Calculated properties

## Fr2Se3 (space group Cmc2_1)
PET-MAD-S 1.6+D3(BJ) (machine-learned potential) results
Hill-averaged shear modulus G_H: 5.51 GPa
E_VRH: 14.09 GPa
Poisson's ratio from the Hill-averaged bulk and shear moduli: 0.277
longitudinal wave velocity of the polycrystalline aggregate: 1.759 km s⁻¹
isotropic aggregate V_S: 0.977 km s⁻¹
θ_D from the mean sound velocity: 95.31 K

## ZrVW2 (space group P4/mmm)
PBEsol results
(ρλ)_avg over directions: 5.658 10⁻¹⁶ Ω m²
ρλ figure of merit for basal-plane transport: 4.872 10⁻¹⁶ Ω m²
ρλ figure of merit for c-axis transport: 8.349 10⁻¹⁶ Ω m²
Poisson's ratio from the Hill-averaged bulk and shear moduli: 0.416
longitudinal wave velocity of the polycrystalline aggregate: 4.377 km s⁻¹
isotropic aggregate V_S: 1.660 km s⁻¹

## Hg4SSe2Te (space group Amm2)
PET-OMAD-S (machine-learned potential) results
remark: without LO-TO splitting
highest phonon wavenumber at q = 0 (without LO–TO splitting): 232 1/cm

## SrSeO4 (space group I4_1/amd)
HSE06 results
calculated E_g^dir: 5.864 eV

## Ga2Al3As2Sb3 (space group R3m), under 1.5 GPa
r2SCAN results
volume per atom: 26 Å³/atom

## YVOSe2 (space group C2/m), at 5 GPa
LDA results
magnetization M: 0.4 μB per atom

## TaAgCo2 (space group P4/mmm)
r2SCAN results
volume per atom: 14 Å³/atom

## IrPb (space group P6_3/mmc)
HSE12s results
volume per atom: 21 Å³/atom
experiment: volume = 19.21 Å³/atom (diffraction)